Calculated properties

Calculations on the (010) surface plane of orthorhombic Cd(OH)F (space group No. 62) (against: Si) with r2SCAN+rVV10 yield a semi-local DFT ionization potential (IP) of 6.93 eV and a CBM depth below vacuum (semi-local functional) of 4.45 eV.
Calculations on the (010) surface of Bi2ZnTiMoO9 (space group Cm) with r2SCAN+rVV10 yield a semi-local DFT ionization potential (IP) of 9.28 eV and a CBM depth below vacuum (semi-local functional) of 7.38 eV.
With r2SCAN+rVV10, we obtain for the (001) surface plane of tetragonal GeMoO5 (space group No. 85) a semi-local DFT ionization potential (IP) of 9.00 eV and a CBM depth below vacuum (semi-local functional) of 6.19 eV.
With r2SCAN, we obtain for the (01-12) surface plane of ilmenite-type CaSnO3 a semi-local DFT ionization potential (IP) of 6.20 eV and a CBM depth below vacuum (semi-local functional) of 2.41 eV. Experiment gives CaSnO3 (Pnma) an ionisation energy of 8.305 eV (film, 12 nm, in situ UPS).
Calculations on the (11-20) surface plane of rhombohedral SrCa2WO6 (space group No. 146) (against: GaN) with r2SCAN (remark: a learned potential puts a cut that couldn't be used 0.24 J/m² lower) yield a semi-local DFT ionization potential (IP) of 6.73 eV and a CBM depth below vacuum (semi-local functional) of 2.82 eV.
Calculations on the (010) surface of YMg2TaO6 (space group Pc) (against: SiC) with r2SCAN yield a semi-local DFT ionization potential (IP) of 7.44 eV and a CBM depth below vacuum (semi-local functional) of 2.58 eV.
With r2SCAN+rVV10, we obtain for the (010) surface plane of monoclinic ordered Mg0.5Cd0.5GeN2 (space group No. 7) (against: water) a semi-local DFT ionization potential (IP) of 5.81 eV and a CBM depth below vacuum (semi-local functional) of 3.67 eV.
With r2SCAN+rVV10, we obtain for the (0001) surface plane of trigonal Ga3SbO6F2 (space group No. 163) a semi-local DFT ionization potential (IP) of 10.65 eV and a CBM depth below vacuum (semi-local functional) of 7.37 eV.
With r2SCAN+rVV10, we obtain for the (110) surface of HgZn15Ga2Al2S16Cl12 (space group P-4) (against: water) a semi-local DFT ionization potential (IP) of 6.98 eV and a CBM depth below vacuum (semi-local functional) of 4.83 eV.
With r2SCAN+rVV10, we obtain for the (001) surface plane of tetragonal Sr2AlO3I (space group No. 129) a semi-local DFT ionization potential (IP) of 6.33 eV and a CBM depth below vacuum (semi-local functional) of 2.91 eV.
With r2SCAN+rVV10, we obtain for the (110) surface plane of orthorhombic ordered Ge0.875Si0.125O2 (space group No. 65) (remark: about 0.3 eV less on a face of like energy) a semi-local DFT ionization potential (IP) of 8.62 eV and a CBM depth below vacuum (semi-local functional) of 5.77 eV.
With r2SCAN+rVV10, we obtain for the (0001) surface plane of ilmenite-type LiAsO3 (against: InP) a semi-local DFT ionization potential (IP) of 6.69 eV and a CBM depth below vacuum (semi-local functional) of 2.10 eV.